DFT results

With PBE, we obtain for WC-type NbN (remark: without LO-TO splitting) a highest-frequency Γ mode without LO–TO splitting of 514 cm^-1. With PET-OMat-S (machine-learned potential), we obtain for ordered Mg0.5Zn0.5O (space group #156) (remark: without LO-TO splitting) a highest-frequency Γ mode without LO–TO splitting of 517 cm^-1. With PBEsol, we obtain for WSiC2 (space group P-4m2) (remark: without LO-TO splitting) a highest-frequency Γ mode without LO–TO splitting of 716 cm^-1. With LDA, we obtain for β-Li3Sb (remark: without LO-TO splitting) a highest-frequency Γ mode without LO–TO splitting of 352 cm^-1. Calculations on rocksalt CsF (space group #225) (pressurized to 6 GPa) with PBEsol (remark: without LO-TO splitting) yield a highest-frequency Γ mode without LO–TO splitting of 178 cm^-1. As measured, CsF (Fm-3m) has a highest zone-centre phonon of 127 cm⁻¹ (film, far-infrared transmission). With PBEsol, we obtain for rocksalt SnTe (pressurized to 1.5 GPa) (remark: without LO-TO splitting) a highest-frequency Γ mode without LO–TO splitting of 47 cm^-1. When SnTe (rock salt, Fm-3m) at ambient pressure is measured, the zone-centre TO phonon is 3.2 meV, or 25.8 cm⁻¹ (4 K). With PET-OMAD-S (machine-learned potential), we obtain for NbVB (space group #156) (remark: without LO-TO splitting) a highest-frequency Γ mode without LO–TO splitting of 634 cm^-1. With PBEsol, we obtain for AuInO2 (space group P63/mmc) (remark: without LO-TO splitting) a highest-frequency Γ mode without LO–TO splitting of 659 cm^-1. With PBEsol, we obtain for Ti2Mo2CN (space group #119) (remark: without LO-TO splitting) a highest-frequency Γ mode without LO–TO splitting of 760 cm^-1. Calculations on anatase TiO2 (space group #141) (pressurized to 3 GPa) with PET-OMAD-S (machine-learned potential) (remark: without LO-TO splitting) yield a highest-frequency Γ mode without LO–TO splitting of 624 cm^-1. In experiments on TiO2 (anatase, I41/amd) at ambient pressure, the highest zone-centre phonon is 639 cm⁻¹ (powder, Raman). Calculations on rocksalt AgBr (pressurized to 6 GPa) with PET-OMAD-S (machine-learned potential) (remark: without LO-TO splitting) yield a highest-frequency Γ mode without LO–TO splitting of 121 cm^-1. In experiments on AgBr (Fm-3m) at ambient pressure, the highest zone-centre phonon is 79 cm⁻¹ (290 K, far-infrared reflection). With PET-MAD-S 1.6 (machine-learned potential), we obtain for PdAgSnSb (space group #156) (remark: without LO-TO splitting) a highest-frequency Γ mode without LO–TO splitting of 189 cm^-1. With PBEsol, we obtain for Sn2GeSi (space group P-4m2) (remark: without LO-TO splitting) a highest-frequency Γ mode without LO–TO splitting of 328 cm^-1. Calculations on LiGaGe (space group F-43m) with PBEsol (remark: without LO-TO splitting) yield a highest-frequency Γ mode without LO–TO splitting of 312 cm^-1. With PBEsol, we obtain for hcp Os (remark: without LO-TO splitting) a highest-frequency Γ mode without LO–TO splitting of 222 cm^-1. With PBEsol, we obtain for IrF3 (space group R-3c) (remark: without LO-TO splitting) a highest-frequency Γ mode without LO–TO splitting of 572 cm^-1. Calculations on hcp Cd (space group #194) ([0001], [11-20] shear strain component = +1.5%) with r2SCAN (remark: without LO-TO splitting) yield a highest-frequency Γ mode without LO–TO splitting of 91 cm^-1. Calculations on rutile GeO2 (space group #136) with PET-OMAD-S (machine-learned potential) (remark: without LO-TO splitting) yield a highest-frequency Γ mode without LO–TO splitting of 810 cm^-1. When it is measured, the highest zone-centre phonon is 873 cm⁻¹ (rutile-type, 300 K, micro-Raman spectroscopy). Calculations on HfSiSe4 (space group I41/amd) with PBEsol (remark: without LO-TO splitting) yield a highest-frequency Γ mode without LO–TO splitting of 465 cm^-1. With PET-OMAD-S+D3(BJ) (machine-learned potential), we obtain for ordered Cd0.5Zn0.5S (space group #115) ((001) plane strained biaxially by -1.2%) (remark: without LO-TO splitting) a highest-frequency Γ mode without LO–TO splitting of 323 cm^-1. With PET-OMAD-S (machine-learned potential), we obtain for TiMo (space group #221) (remark: without LO-TO splitting) a highest-frequency Γ mode without LO–TO splitting of 273 cm^-1. With PBEsol, we obtain for ZnSe (space group #194) (remark: without LO-TO splitting) a highest-frequency Γ mode without LO–TO splitting of 192 cm^-1. As measured, ZnSe (zincblende, F-43m) has a highest zone-centre phonon of 207 cm⁻¹ (Raman scattering). With PBEsol, we obtain for rocksalt PbSe (pressurized to 2 GPa) (remark: without LO-TO splitting) a highest-frequency Γ mode without LO–TO splitting of 68 cm^-1. Experimentally, PbSe (NaCl type, Fm-3m) at ambient pressure has a zone-centre TO phonon of 44 cm⁻¹ (77 K). Calculations on hexagonal WC with PBEsol (remark: without LO-TO splitting) yield a highest-frequency Γ mode without LO–TO splitting of 620 cm^-1.